Calculated properties

crystal	symmetry	case	functional	result	experiment
PbB2O3F2	P31m	-	BEEF-vdW	effective mass of electrons 1.05 m_e	-
InP	P42/mnm	-	GFN1-xTB (tight binding)	mean atomic volume 28 Å³/atom	InP (F-43m): volume = 25.41 Å³/atom (diffraction)
VNi5	C2/m	+0.5% uniaxial strain parallel to [001]	HSE06 hybrid DFT	mean atomic volume 11 Å³/atom	-
Ti2Se	P4/nmm	keeping the Zr2Se lattice	HSE12s+SOC	calculated bandgap 0.0 eV	-
In3Sc2Os	P4/mmm	-	DFT (PBEsol)	DOS near EF (about ±0.2 eV) 0.518 states/eV per atom	-
RbIBr2	R-3m	-	HSE06 hybrid DFT	elastic modulus C13 5.03 GPa; elastic modulus C33 13.86 GPa; elastic modulus C44 4.37 GPa; Poisson's ratio (Voigt–Reuss–Hill average) 0.384; polycrystalline longitudinal elastic wave velocity vl 1.684 km/s; transverse sound velocity vt of the polycrystalline aggregate 0.730 km/s	-
In3NbO4	Imm2	-	r2SCAN meta-GGA	static dielectric constant ε0 24	-
MgGa	R-3m	-	HSE06 hybrid DFT	DOS near EF (about ±0.2 eV) 0.346 states/eV per atom; ⟨vF⟩ 11.86 10⁵ m/s	-
La3CuGa2	P4/mmm	-	r2SCAN meta-GGA	DOS near EF (about ±0.4 eV) 0.787 states/eV per atom; ω_max(Γ) of the simulation cell 147.5 cm⁻¹	-
La3AgAl3Ge2	P-62m	-	r2SCAN meta-GGA	DOS near EF (about ±0.2 eV) 0.477 states/eV per atom	-
Ti2CoIn	F-43m	-	WC	net magnetization 0.5 μB per atom	-
Sn3ZnO4	Amm2	-3% biaxial strain parallel to (001), zero out-of-plane strain	r2SCAN+D3(BJ)	ΔE vs. the undeformed cell 19.33 meV atom⁻¹; avg. in-plane stress (+ = tension) -6.416 GPa	-
hexagonal Na3P	P6_3/mmc	-	vdW-DF-cx	calculated lowest direct bandgap 0.469 eV	-
LaYO3	P3m1	1 + 1 superlattice	r2SCAN meta-GGA	average κL at 300 K 4.839 W m⁻¹ K⁻¹; basal-plane (⊥ c) lattice thermal conductivity at T = 300 K 4.769 W m⁻¹ K⁻¹; lattice thermal conductivity κL along c at 300 K 4.979 W m⁻¹ K⁻¹; mean phonon thermal conductivity κph at 300 K, excluding phonon-isotope scattering 4.840 W m⁻¹ K⁻¹	-
SrPtZn2Si	I4mm	-	r2SCAN meta-GGA	E_f -0.6 eV atom⁻¹	-
K2NaLiSSe	Pmm2	+1% (100) biaxial strain	r2SCAN meta-GGA	static dielectric constant ε0 11	-